Calculated properties

When W3Ge [#223] (in the unit cell of Cr3Ge) is calculated with MS-B86bl, the near-Fermi-level density of states (DOS, window half-width ≈ 0.2 eV) is 0.322 states/eV per atom. We ran WC on Ca2Cu2SiGe [#187] (in the unit cell of Ca2Zn2SiGe) and found that its near-Fermi-level density of states (DOS, window half-width ≈ 0.2 eV) is 0.783 states/eV per atom. When K2BaMoWO8 [#160] is calculated with r2SCAN, the frequency of the highest optical mode at Γ in the computed cell is 951.4 cm⁻¹. We ran optB88-vdW on Pb4Se2STe [#8] (uniaxial [001] strain of +2%) and found that its softest optical mode frequency at q = 0 (negative if unstable) is 26.95 cm⁻¹. When In2AlGaN3As [#8] is calculated with HSE06, the V/N is 15.7 Å³/atom. When RbNaIn2Br4 [#10] is calculated with PBEsol, the average electron effective mass is 0.38 m₀. We ran HSE06+D3 on CaMgAsI [#166] (in the unit cell of CaMgSbI) and found that its computed lowest direct bandgap is 2.729 eV. We ran HSE06 on Ba2ZnPb [#225] and found that its softest optical mode frequency at q = 0 (negative if unstable) is 52.63 cm⁻¹. We ran HSE06 on TiRuAl2 [F-43m] (at 8 GPa) and found that its computed band gap is 0.99 eV. When MgRuIrGa [#216] is calculated with PBEsol, the bulk elastic modulus is 194 GPa. We ran SCAN+rVV10 on InGa4AlNSb5 [Cm] and found that its near-Fermi-level density of states (DOS, window half-width ≈ 0.4 eV) is 0.141 states/eV per atom. We ran HSE06 on Y6PO12 [#148] and found that its softest optical mode frequency at q = 0 (negative if unstable) is 91.74 cm⁻¹. When PtAs2O2 [#166] (under 3 GPa) is calculated with rVV10, the computed band gap is 0.00 eV. When Al2PSb [#26] is calculated with PET-OMat-S+D3(BJ) (machine-learned potential), the lattice thermal conductivity at room temperature, averaged over x, y and z is 24.41 W/(m·K) and the isotopically pure lattice thermal conductivity κ_pure at room temperature, averaged over x, y and z is 24.73 W/(m·K). When In3Al3P5Bi [#156] is calculated with r²SCAN+rVV10, the near-Fermi-level density of states (DOS, window half-width ≈ 0.4 eV) is 0.130 states/eV per atom. When BaSrTe2 [#123] (uniaxial [001] strain of -1%) is calculated with WC, the V/N is 38.8 Å³/atom. When ScRhPt2 [#123] (uniaxial [100] strain of -2%) is calculated with PBEsol, the near-Fermi-level density of states (DOS, window half-width ≈ 0.2 eV) is 0.800 states/eV per atom, the Fermi velocity averaged over the Fermi surface is 4.390 10⁵ m/s, the ΔE vs. the undeformed cell is 4.267 meV per atom and the uniaxial tensile stress (negative in compression) is -4.423 GPa. As measured, Rb2MnCl4 (I4/mmm) has a volume of 29.40 Å³/atom (diffraction). We ran HSE06 on Rb2MnCl4 (rubidium tetrachloromanganate(II)) [#139] and found that its V/N is 30.1 Å³/atom. We ran PBEsol on GdSnO [C2/m] and found that its near-Fermi-level density of states (DOS, window half-width ≈ 0.4 eV) is 1.239 states/eV per atom, its modulus of rigidity (Hill average) is 35.83 GPa, its E_Hill is 92.89 GPa, its frequency of the highest optical mode at Γ in the computed cell is 419.9 cm⁻¹, its largest atomic spin magnetic moment is 6.772 μ_B and its Hill-averaged Poisson ratio is 0.296. We ran vdW-DF3-opt2 on HfIrCu2 [P4/mmm] (on the lattice of HfIrRh2) and found that its computed band gap is 0.00 eV. We ran HSE06 on InAl2N3 [#156] and found that its computed band gap is 2.14 eV. We ran PBEsol on AgLaZnIn2 [I4mm] (on the lattice of MgLaZnIn2) and found that its near-Fermi-level density of states (DOS, window half-width ≈ 0.2 eV) is 0.533 states/eV per atom, its intraband plasma frequency ωp (isotropic average) is 4.829 eV, its ħω_p,ab is 5.115 eV, its ħω_p,c is 4.199 eV, its ρ × λ (directional average) is 13.71 10⁻¹⁶ Ω m² and its basal-plane ρλ is 12.48 10⁻¹⁶ Ω m². When SnO2 (rutile, P42/mnm) is measured, the density is 6.85 g/cm³. When SnO2 [I-4] is calculated with HSE06, the D_calc is 3.399 g/cm³, the mean NN distance is 1.930 angstrom, the a is 10.08 angstrom, the lattice parameter c is 5.793 angstrom and the mean distance d_avg of the 4 nearest atoms from the Sn site is 1.931 angstrom. We ran r2SCAN on TiNiZnIn [#216] and found that its ΔHf is -0.23 eV per atom. When Ta2MoVS8 [#25] is calculated with LDA, the near-Fermi-level density of states (DOS, window half-width ≈ 0.4 eV) is 0.597 states/eV per atom, the DOS spin polarization near EF is -0.65 % and the largest atomic spin magnetic moment is 0.375 μ_B. We ran WC on Nb3Ni [#223] (in the unit cell of Nb3Pt) and found that its near-Fermi-level density of states (DOS, window half-width ≈ 0.2 eV) is 1.209 states/eV per atom and its largest atomic spin magnetic moment is 0.000 μ_B. When Ca3Se2Te [#164] (under 2 GPa) is calculated with HSE06, the computed band gap is 2.24 eV. We ran r²SCAN+D3(BJ) on stibnite Sb2S3 [Pnma] (+4.5% biaxial strain in the (001) plane, other dimensions held) and found that its ΔE vs. the undeformed cell is 22.31 meV per atom and its average in-plane stress (σxx + σyy)/2 (tensile > 0) is 2.875 GPa. We ran HSE06 on In3GaSb4 [#121] and found that its computed band gap is 0.33 eV. We ran r2SCAN on NbIrCo [#194] (under 12 GPa) (remark: without LO-TO splitting) and found that its maximum zone-center phonon frequency (no LO-TO splitting) is 270 cm⁻¹. When YPO2S [#156] is calculated with HSE06, the ΔHf is -1.77 eV per atom. We ran r2SCAN on In3Ga3As2Bi4 [#25] (in the unit cell of In3Ga3As2Sb4) and found that its mean NN distance is 2.653 angstrom and its mean distance d_avg of the 4 nearest atoms from the Bi site is 2.747 angstrom.